Calculated properties

We ran DFT (r2SCAN) on SrBr2 [C2/m] and found that its average volume per atom is 36.7 A^3/atom. In the lab, SrBr2 (P4/n) shows a volume of 32.08 Å³/atom (diffraction).
We ran DFT (PBE) on ErRh₂In [Fm-3m] and found that its average volume per atom is 18.0 A^3/atom.
We ran DFT (r2SCAN) on CePtSi₃ [I4mm] and found that its average volume per atom is 17.9 A^3/atom.
We ran DFT (r2SCAN) on LuUIr₂ [Fm-3m] and found that its average volume per atom is 19.5 A^3/atom.
We ran DFT (r2SCAN) on ScCrIr2B2 [Cmmm] and found that its average volume per atom is 12.5 A^3/atom.
We ran DFT (r2SCAN) on Ba₂AcNbO₆ [R-3] and found that its average volume per atom is 16.8 A^3/atom.
We ran DFT (r2SCAN) on CuZn₂Mn₃O₈ [P-1] and found that its average volume per atom is 10.4 A^3/atom.
When Gd₂SnS₅ [Pbam] is calculated with DFT (PBE), the average volume per atom is 21.5 A^3/atom. When it is measured, the volume is 20.85 Å³/atom (293 K, diffraction).
We ran r2SCAN+rVV10 on CsNiS₂ [Immm] and found that its average volume per atom is 27.3 A^3/atom.
We ran DFT (r2SCAN) on Cs₂AgReCl₆ [Fm-3m] and found that its average volume per atom is 27.4 A^3/atom.
When SrCu₂Ga [R-3m] is calculated with DFT (PBE), the average volume per atom is 21.3 A^3/atom. Experimentally, it has a volume of 20.96 Å³/atom (diffraction).
We ran DFT (r2SCAN) on ReZn [R-3m] and found that its average volume per atom is 14.5 A^3/atom.
We ran DFT (r2SCAN) on Li₅BeAsS₂ [P3m1] and found that its average volume per atom is 15.0 A^3/atom.
We ran DFT (r2SCAN) on Na2SiH6 [P-3m1] and found that its average volume per atom is 9.4 A^3/atom.
We ran r2SCAN+rVV10 on Cs₂Au₂ICl₅ [Pmm2] and found that its average volume per atom is 31.2 A^3/atom.
When Y₅Mn₂O₁₂ [C2/m] is calculated with DFT (PBE), the average volume per atom is 12.8 A^3/atom.